Calculated properties

We ran rigid-ion Morse (force field) on TiO₂(B) (remark: doubtful: it relaxed to a cell whose proportions differ from the given one's by over 8%) and found that its volume per atom is 12.3 A^3/atom. In the lab, TiO2 (P42/mnm) shows a volume of 10.40 Å³/atom (diffraction).

When Y₂InGaO₆ (P6̄m2) ((0001)-plane biaxial strain: +2%) is calculated with PET-OMAD-S (machine-learned potential), the volume per atom is 13.4 A^3/atom.

We ran MACE-MPA-0+D3(BJ) (machine-learned potential) on TaNbO₅ (Pmn2₁) and found that its volume per atom is 14.3 A^3/atom.

We ran PBE on HfZr₂N₃ (P3̄m1) and found that its volume per atom is 12.0 A^3/atom.

We ran rSCAN on Bi (Im-3m) and found that its volume per atom is 31.2 A^3/atom. As measured, Bi (R-3m) has a volume of 34.99 Å³/atom (4 K, diffraction).

We ran PET-OMat-S (machine-learned potential) on Hf₃N₂O₃ (Cmcm) (at p = 6 GPa) and found that its volume per atom is 13.7 A^3/atom.

We ran LDA on SiGe (P3m1) and found that its volume per atom is 20.9 A^3/atom.

We ran PBEsol on ordered HgS₀.₅Se₀.₅ (Cm) and found that its volume per atom is 27.2 A^3/atom.

We ran EAM (force field) on Ag₃Cu₃Al₂ (R3̄m) and found that its volume per atom is 15.3 A^3/atom.

When trigonal Te (P3₂21) (+0.8% axial strain in the [11̄00] direction) is calculated with PBEsol, the volume per atom is 32.1 A^3/atom. In the lab, unstrained Te (P3121) shows a volume of 33.94 Å³/atom (diffraction).

When Ga₅AlP₆ (Pm) is calculated with GFN1-xTB (tight binding), the volume per atom is 22.3 A^3/atom.

We ran PBE on Ba₂TiSnO₆ (Amm2) and found that its volume per atom is 14.4 A^3/atom.

When FeCo₂Ni (P4/mmm) is calculated with PBEsol, the volume per atom is 10.6 A^3/atom.

When Li4GeSiP4 (Amm2) is calculated with SevenNet-l3i5 (machine-learned potential) (remark: doubtful: it relaxed to a cell whose proportions differ from the given one's by over 8%), the volume per atom is 17.7 A^3/atom.

When Y2PCl3 (P4/mmm) is calculated with PET-MAD-S 1.6 (machine-learned potential), the volume per atom is 27.2 A^3/atom.

When Ag₃Cu₃Bi₂ (Pmm2) ((001)-plane biaxial strain: -3%) is calculated with PET-MAD-S 1.6 (machine-learned potential), the volume per atom is 18.4 A^3/atom.

When Fe₉PtPd₂ (Cmmm) is calculated with EAM (force field), the volume per atom is 12.4 A^3/atom.

We ran r2SCAN on AuCu₂Sn₃ (Cm) ((001)-plane biaxial strain: +0.75%) and found that its volume per atom is 20.3 A^3/atom.

We ran revPBE on ordered Sn₀.₂₅Si₀.₇₅ (P3m1) and found that its volume per atom is 24.3 A^3/atom.

We ran PET-OMat-S (machine-learned potential) on Ni2In3 (P-3m1) and found that its volume per atom is 18.2 A^3/atom. Experimentally, it has a volume of 17.65 Å³/atom (diffraction).

When AuCu3-type YIn₃ (Pm3̄m) is calculated with LDA, the volume per atom is 22.9 A^3/atom. When it is measured, the volume is 24.33 Å³/atom (diffraction).

We ran rVV10 on TiCl₂ (P3̄m1) and found that its volume per atom is 19.9 A^3/atom.

We ran GFN1-xTB (tight binding) on Ti₂CN (P4/mmm) (-0.8% axial strain in the [100] direction) and found that its volume per atom is 9.5 A^3/atom.

When ordered W₀.₂₅Mo₀.₇₅Te₂ (P6̄m2) is calculated with rev-vdW-DF2, the volume per atom is 25.4 A^3/atom.

We ran PBEsol on ThBi₂ (P4/nmm) (at p = 4 GPa) and found that its volume per atom is 29.4 A^3/atom. Experiment gives ThBi2 (P4/nmm) at ambient pressure a volume of 31.27 Å³/atom (diffraction).

When BiSbTe4 (P-6m2) is calculated with PBE+D3(BJ), the volume per atom is 31.0 A^3/atom.

We ran PBE+D3(BJ) on P (Cmce) and found that its volume per atom is 17.6 A^3/atom. Experiment gives P (Cmce) a volume of 19.03 Å³/atom (293 K, diffraction).

When InAl₂GaSe₆ (Cm) is calculated with PBE, the volume per atom is 26.6 A^3/atom.

When InGaSeTe (P3m1) is calculated with PBE+D3(BJ), the volume per atom is 29.7 A^3/atom.

We ran PBE+U on CaGdNi₈B₂ (P6/mmm) and found that its volume per atom is 12.6 A^3/atom.

When ordered Hf₀.₂₅Zr₀.₇₅C (C2/m) is calculated with r2SCAN, the volume per atom is 12.9 A^3/atom.

When MnFePtCo₉ (P3m1) ((0001)-plane biaxial strain: -2%) is calculated with PBE, the volume per atom is 11.3 A^3/atom.